half-Heusler YNiSb | DFT (PBEsol) | lattice constant a 6.272 Å | density 7.252 g/cm³ | mean distance to the nearest neighbour 2.716 Å | mean distance from Y to its 4 nearest neighbours 2.716 Å [experiment: a = 6.312 Å (diffraction)]
B2 IrAl | DFT (PBEsol) | lattice constant a 2.989 Å | density 13.62 g/cm³ | mean distance to the nearest neighbour 2.589 Å [experiment: a = 2.988 Å (B2, Ir-rich, nominal 49 at.% Al, ingot alloy, XRD), density 13.709 g/cm³ (X-ray)]
zinc-blende BP in F-43m, at 10 GPa | DFT (PBEsol) | lattice constant a 4.441 Å | density 3.168 g/cm³ | mean distance to the nearest neighbour 1.923 Å | shortest distance from B to its first shell of neighbours 1.923 Å | longest distance from B to its first shell of neighbours 1.923 Å | change in volume -5.208 % [experiment: BP (sphalerite, F-43m) at ambient pressure: density 2.97 g/cm³ (theoretical (X-ray) density); BP (zincblende, F-43m) at ambient pressure: a = 4.54 Å (298 K)]
B2 YZn in Pm-3m | DFT (PBEsol) | lattice constant a 3.522 Å | density 5.866 g/cm³ | mean distance to the nearest neighbour 3.050 Å | shortest distance from Y to its first shell of neighbours 3.050 Å | longest distance from Y to its first shell of neighbours 3.050 Å [experiment: a = 3.578 Å (diffraction)]
tetragonal PbTiO₃ in P4mm, tetragonal, under 20 GPa | DFT (PBEsol) | lattice constant a 3.806 Å | density 9.092 g/cm³ | mean distance to the nearest neighbour 2.023 Å | shortest distance from Pb to its first shell of neighbours 2.610 Å | longest distance from Pb to its first shell of neighbours 2.692 Å | change in volume -12.05 % [experiment: PbTiO3 (P4mm) at ambient pressure: density 7.9 g/cm³ (single crystal); PbTiO3 (tetragonal perovskite, P4mm) at ambient pressure: a = 3.902, c = 4.143 Å]
YAuGe in P6₃mc, hexagonal | DFT (PBEsol) | lattice constant a 4.413 Å | lattice constant c 7.216 Å | density 9.782 g/cm³ | mean distance to the nearest neighbour 2.727 Å [experiment: a = 4.41, c = 7.309 Å (diffraction)]
face-centered cubic Au | DFT (PBEsol) | lattice constant a 4.082 Å | density 19.23 g/cm³ | mean distance to the nearest neighbour 2.886 Å | shortest distance from Au to its first shell of neighbours 2.886 Å | longest distance from Au to its first shell of neighbours 2.886 Å [experiment: a = 4.08 Å (fcc), density 19.29 g/cm³ (fcc, 273 K)]
Ti₂AlC MAX phase, under 5 GPa | DFT (PBEsol) | lattice constant a 3.007 Å | lattice constant c 13.47 Å | density 4.241 g/cm³ | mean distance to the nearest neighbour 2.263 Å | shortest distance from Ti to its first shell of neighbours 2.075 Å | longest distance from Ti to its first shell of neighbours 2.075 Å [experiment: Ti2AlC (211 MAX phase, P63/mmc) at ambient pressure: density 4.1 g/cm³; Ti2AlC (Cr2AlC type, P63/mmc) at ambient pressure: a = 3.04 Å]
Hg₂ZnTe₃ in P3m1, trigonal | DFT (r2SCAN) | lattice constant a 4.538 Å | lattice constant c 11.16 Å | density 7.090 g/cm³ | mean distance to the nearest neighbour 2.747 Å
hexagonal CdSe, -2% isotropic strain within the (0001) plane | DFT (PBEsol) | lattice constant a 4.221 Å | lattice constant c 7.160 Å | density 5.754 g/cm³ | mean distance to the nearest neighbour 2.616 Å | shortest distance from Cd to its first shell of neighbours 2.616 Å | longest distance from Cd to its first shell of neighbours 2.629 Å [experiment: unstrained CdSe (P63mc): density 5.74 g/cm³ (300 K); unstrained CdSe (wurtzite, P63mc): a = 4.298, c = 7.002 Å (298 K, X-ray diffraction)]
tetragonal PtS, +3% axial strain in the [001] direction | DFT (r2SCAN) | lattice constant a 3.448 Å | lattice constant c 6.295 Å | density 10.08 g/cm³ | mean distance to the nearest neighbour 2.334 Å | shortest distance from S to its first shell of neighbours 2.334 Å | longest distance from S to its first shell of neighbours 2.334 Å [experiment: unstrained PtS (cooperite, P42/mmc): a = 3.47, c = 6.12 Å, density 10.254 g/cm³ (X-ray)]
Pt3Ga in I4/mcm | DFT (r2SCAN) | lattice constant a 5.497 Å | lattice constant c 7.928 Å | density 18.16 g/cm³ | mean distance to the nearest neighbour 2.600 Å [experiment: a = 5.492, c = 7.81 Å (γ1', SiU3 type)]